{"compound": "Cu2Sc3Mg", "space_group": "P4/mmm", "method": "PET-MAD-S 1.6 (machine-learned potential)", "volume [Å³ per atom]": 19.1}
{"compound": "cubic ZrBaO3", "space_group": "Pm-3m", "system": "+1% uniaxial strain along [001]", "measured": "unstrained ZrBaO3 (Pm-3m): volume 14.73 Å³/atom (diffraction)", "method": "r2SCAN", "volume [Å³ per atom]": 15.0}
{"compound": "LuCsS2", "space_group": "P6_3/mmc", "method": "r2SCAN", "volume [Å³ per atom]": 27.8}
{"compound": "MoS3", "space_group": "Imma", "system": "+2% biaxial strain in the (001) plane", "method": "PBEsol", "volume [Å³ per atom]": 18.8}
{"compound": "SnAuSb", "space_group": "F-43m", "method": "MS-B86bl", "volume [Å³ per atom]": 25.6}
{"compound": "BiLiSr", "space_group": "P6_3/mmc", "method": "SCAN", "volume [Å³ per atom]": 29.4}
{"compound": "CdNaRbS2", "space_group": "I-4m2", "method": "SevenNet-0+D3(BJ) (machine-learned potential)", "volume [Å³ per atom]": 25.8}
{"compound": "GaZnTi2", "space_group": "I4/mmm", "method": "PBEsol", "volume [Å³ per atom]": 14.9}